Computed values

Task: estimate the DFT-HSE06 result for hexagonal Nb$_{2}$Sr$_{4}$O$_{9}$ (space group #176).
Answer: calculated band gap 5.5 eV

Q: What does DFT-r2SCAN give for rhombohedral BiY$_{6}$O$_{12}$ (space group #148)?
A: The E$_{form}$ is -3.2 eV/atom.

Task: estimate the DFT-r2SCAN result for rock-salt HfN (space group Fm-3m).
Answer: crystallographic density D$_{x}$ 13.82 g/cc, energy above the convex hull of competing phases 37 meV/atom, E$_{coh}$ 7.52 eV/atom and Fermi-level density of states 0.30 per eV per atom
As measured, HfN (Fm-3m) has a density of 13.94 g/cm³ (fcc) and a cohesive energy of 371 kcal/mol.

Task: estimate the r2SCAN+rVV10 result for ZrNi2Zn3 (space group P6/mmm).
Answer: principal plasma energy ratio ħω_p,mid/ħω_p,max 0.64, flat-surface absorptance averaged over the solar spectrum 39 %, daylight transmittance at a film thickness of 10 nm 26 %, quasi-static Q$_{LSPR}$ (−ε$_{1}$/ε$_{2}$) at 633 nm 0.19, reflectivity at 633 nm 55 % and variation of reflectance R with polarisation at 633 nm 5 points

Q: What does anisotropic Eliashberg theory in r2SCAN give for orthorhombic Ti$_{4}$O (space group #47)?
A: The r2SCAN superconducting critical temperature from the anisotropic Eliashberg equations is 0.4 K.

Q: What does DFT-r2SCAN give for trigonal GaCeSbO$_{6}$ (space group #149)?
A: The G-modulus is 69 GPa and the Young's modulus E is 183 GPa.

Q: What does Boltzmann equation in r2SCAN+rVV10 give for wurtzite CdTe (space group P63mc)?
A: The coherence fraction κ$_{C}$/(κ$_{P}$ + κ$_{C}$) at 300 K from r2SCAN BTE calculations is 1.47 %, the anisotropy factor κ$_{lat}$(max)/κ$_{lat}$(min) at T = 300 K from the BTE with the r2SCAN meta-GGA is 1.07, the lattice thermal conductivity along the least conductive direction at 300 K (BTE, r2SCAN) is 3.78 W/(m·K), the average phonon broadening relative to mode frequency at 300 K from the BTE with the r2SCAN functional is 2.98 %, the directionally averaged lattice thermal conductivity κ$_{L}$ at 300 K from the r2SCAN phonon BTE is 3.86 W/(m·K) and the average κ$_{lat}$ (r2SCAN+vdW, 300 K, grain size 20 nm) is 1.23 W/(m·K).
Experimentally, CdTe (F-43m) has a thermal conductivity of 7.5 W/(m K) (300 K).

Task: estimate the DFT-r2SCAN result for hexagonal ZnTi$_{2}$N (space group #194).
Answer: bulk modulus 153 GPa